Calculated properties

- BaMo2F8 [Immm]: WC (remark: not the ground state) calculated VBM–CBM gap 1.04 eV
- Ta₄V₄Pd [No. 8]: HSE06 calculated VBM–CBM gap 0.00 eV
- α-UB₂C: r2SCAN unit-cell parameter a 5.992 angstrom, b-axis length 3.496 angstrom, lattice constant c 4.090 angstrom, calculated density 10.53 g cm⁻³, mean NN distance 1.746 angstrom, separation of the closest pair of atoms 1.515 angstrom; vs measured: a = 6.034, b = 3.518, c = 4.107 Å (powder diffraction, on the paper's own axes)
- CsAgTeCl₆ [No. 149]: optPBE-vdW calculated VBM–CBM gap 2.44 eV
- LaYRu₄ [No. 216], neutral Ru vacancy (VRu), cell size N_atoms = 24: r2SCAN mean radial displacement of the defect's first coordination shell (positive outward) 0.045 angstrom, greatest distance moved by any host atom 0.153 angstrom
- MoRu₂Ni₂(110) slab [No. 107], 5.5 Å slab: r2SCAN density of states N(E) averaged over approximately E_F ± 0.2 eV 1.208 states/eV per atom
- BaRh₂GeP(100) slab [No. 107], 8.0 Å slab: r²SCAN+D3(BJ)-ATM+SOC work function φ 3.89 eV
- LiSrBi [No. 129]: AM05 modulus of rigidity (Hill average) 22.12 GPa, isotropic Young's modulus in the Voigt–Reuss–Hill (VRH) scheme 53.34 GPa, c11 67.86 GPa, c12 11.57 GPa, c13 19.20 GPa, c33 40.63 GPa